When cubic SrNbO3 (+2.4% (001) biaxial strain) is calculated with PBEsol (remark: doubtful: the k-mesh, or the interpolation on it, may be too coarse), the density of states at the Fermi level is 0.250 states/eV per atom.

We ran CHGNet 0.3.0+D3(BJ) (machine-learned potential) on W4S3Se5 (Cm) (+0.75% biaxial strain in the (100) plane) and found that its average volume per atom is 19.1 Å³ per atom.

When In3Ga3AlSb7 (R3m) (-2% axial strain in the [0001] direction) is calculated with PBE, the average volume per atom is 32.4 Å³ per atom.

When Hg3S2Te (P3m1) is calculated with LDA, the average volume per atom is 27.4 Å³ per atom.

When Ta10Ge5Si (Fmm2) is calculated with PBEsol, the distance from Ge to its farthest first-shell neighbor is 2.984 Å.

We ran PBE on Hf4C3N (R-3m) (+1% (0001) biaxial strain) and found that its εzz (z normal to the (0001) plane) is -0.501 %.

When WMoMnB2 (Cmmm) is calculated with SevenNet-l3i5 (machine-learned potential), the average volume per atom is 10.6 Å³ per atom.

When Ge2Sc2Te5 (P-3m1) (ε = +3% along [1-100], all other strain components zero) is calculated with HSEsol, the calculated Eg^dir is 1.050 eV.

When vysotskite (PdS) (P42/m) (at 6 GPa) is calculated with HSE03, the calculated Eg^dir is 0.902 eV. Measurements on PdS (P42/m) at ambient pressure find an optical gap of 1.6 eV (at an unstated temperature).

We ran rSCAN on SrAl2TiO6 (R32) and found that its average volume per atom is 10.1 Å³ per atom.

We ran PET-OMat-S (machine-learned potential) on RuCuAl (I4mm) and found that its formation energy from the elements is -0.18 eV per atom.

We ran PET-OMat-S (machine-learned potential) on GaInAsSb (R3m) and found that its average volume per atom is 29.8 Å³ per atom.

When Zn3Pb5O8 (Imm2) is calculated with PBEsol, the average volume per atom is 18.9 Å³ per atom.

When wurtzite InSb (P6_3mc) (optimized starting from the Cmc2_1 phase) is calculated with r2SCAN, the E − E_rocksalt is -187.1 meV per atom.

We ran PBE on BaSrHf2O6 (Fm-3m) (remark: doubtful: it includes the strain energy of another functional's geometry) and found that its ΔE relative to the P4/mmm ordered structure (33% unlike pairs) is 4.036 meV per atom.

When PdHgPb4 (I422) (+1% uniaxial strain along [001]) is calculated with WC, the electronic density of states near the Fermi level (within about 0.2 eV) is 0.410 states/eV per atom.

We ran PBE on Ge3Sn3N8 (P-6) (+1.2% (0001) biaxial strain) and found that its unit-cell parameter a is 8.614 Å, its c is 3.266 Å, its crystallographic density Dx is 5.429 g/cc, its average nearest-neighbour interatomic distance is 1.921 Å, its shortest bond length from Ge to its first coordination sphere is 1.860 Å and its distance from Ge to its farthest first-shell neighbor is 1.912 Å.

We ran r2SCAN on CoNi4Si10 (R-3m) (-0.75% axial strain in the [0001] direction) and found that its average volume per atom is 12.7 Å³ per atom.

We ran MACE-MPA-0+D3(BJ) (machine-learned potential) on Na2BiSbO4 (C2) (ordered, space group C2, 67% unlike pairs) and found that its ΔE relative to the C2 ordered structure (100% unlike pairs) is 3.916 meV per atom.

When ScY2AlO6 (P-6m2) is calculated with PBE, the me* is 0.91 mₑ.

We ran LDA on body-centered cubic Si (Im-3m) and found that its electronic density of states near the Fermi level (within about 0.2 eV) is 0.452 states/eV per atom and its mean Fermi speed is 18.06 10⁵ m/s.

When Li2Ca4HgCd (R-3m) is calculated with PET-MAD-S 1.6 (machine-learned potential), the formation energy from the elements is -0.28 eV per atom.

We ran GFN1-xTB (tight binding) on NbMoSe2S2 (P3m1) (ordered, space group P3m1, 10% unlike pairs) and found that its average volume per atom is 17.9 Å³ per atom.

We ran CHGNet 0.3.0 (machine-learned potential) on a 2D form of WTe2 (uniaxial ΔL/L0 = +0.8% along the in-plane direction orthogonal to a shortest lattice vector) (remark: without LO-TO splitting) and found that its highest-frequency Γ mode without LO–TO splitting is 183 cm-1.